DFT results

compound, symmetry, functional, remark, formation energy [eV/atom], measured
hexagonal PbBeSSe, P-6m2, rev-vdW-DF2, -, -0.48, -
hexagonal TaNbWC₃, P-62c, PET-OMat-S (machine-learned potential), -, -0.04, -
NaLaHfZrO6, F-43m, DFT-PBE, -, -3.14, -
Zn6SeS2Te3, P31m, PBE+rVV10L, -, -0.54, -
BaTb2Mn2O7, C2/m, PBE+U, -, -3.04, -
Sb2RuAlO6, C2/m, DFT-PBEsol, -, -1.42, -
Mn2SSe, P3m1, rSCAN, not the ground state, -0.93, -
hexagonal Eu₃Nd₂Sb₃, P6₃/mcm, PBE+U, -, -0.96, -
TiTaCu6, Pmm2, rSCAN, doubtful: it includes the strain energy of another functional's geometry, 0.00, -
trigonal Fe₂Rh₃In, P-3m1, PET-OMat-S (machine-learned potential), -, -0.15, -
hexagonal PtSTe, P6₃mc, DFT (LDA), -, -0.09, -
trigonal Ti₄Sn₂CN, P-3m1, SCAN, doubtful: it includes the strain energy of another functional's geometry, -1.02, -
LuTaO4, P-4m2, DFT-PBEsol, -, -3.11, -
trigonal HfNb₂N₃, P-3m1, DFT-PBE, doubtful: it includes the strain energy of another functional's geometry, -1.43, -
tetragonal Ca₆PAsCl₆, P4/mmm, DFT (r2SCAN), doubtful: it includes the strain energy of another functional's geometry, -2.30, -
monoclinic ordered Ge₀.₂Si₀.₈, Cm, DFT (r2SCAN), doubtful: it includes the strain energy of another functional's geometry, 0.01, -
SnGeSi2O8, Pmmm, DFT-PBEsol, -, -2.15, -
In3Al3N4P2, P3m1, PET-OMAD-S (machine-learned potential), -, -0.36, -
tetragonal KGaSe₂, I-42d, DFT (r2SCAN), doubtful: it includes the strain energy of another functional's geometry, -1.09, -
tetragonal SbO₂, P4₂/mnm, PBE+D3, doubtful: it includes the strain energy of another functional's geometry, -1.17, "SbO2 (Pna21): formation enthalpy -453.6 kJ/mol (298 K, Kubaschewski thermochemical tables)"
FePt2Ni, Pmmm, DFT-PBE, -, -0.20, -
NaIn, Pm-3m, PBE+D3(BJ), -, -0.10, -
monoclinic NiAuSn₆Bi₂, C2, MACE-MPA-0 (machine-learned potential), -, -0.06, -
rhombohedral InSbSe₂Te, R3m, PET-OMAD-S+D3(BJ) (machine-learned potential), -, -0.29, -